DFT results

r²SCAN run on Cs3K2IrO6 (C2/m, no. 12) finished: site moments (Ir) = 0.77 μB
r2SCAN+U run on Mn4O7F (Cc) finished: site moments (F) = 0.03 μB
r2SCAN+U run on CaFeO3 (R-3c, no. 167) finished: site moments (Fe) = 3.48 μB, site moments (O) = 0.06 μB [lab value: CaFeO3 (Pnma): ordered moment = 3.5 μB (for Fe, the larger of two Fe moments, in a spiral model, at 15 K, by neutron diffraction, on a powder)]
r²SCAN run on tetragonal Heusler Rh2FeSn finished: site moments (Rh) = 0.43 μB, site moments (Fe) = 3.38 μB
r²SCAN run on WMnFe4 (F-43m, no. 216) finished: site moments (W) = -0.84 μB, site moments (Mn) = 3.58 μB, site moments (Fe) = 2.51 μB
r²SCAN run on Ra2Cu(OH)6 (P21/c, no. 14) finished: site moments (Cu) = 0.67 μB
r²SCAN run on YVFe11 (Imm2, no. 44) finished: site moments (Y) = -0.38 μB, site moments (V) = -1.93 μB
r2SCAN+rVV10 run on CsNaMnSe3 (P21/m) finished: site moments (Mn) = 3.24 μB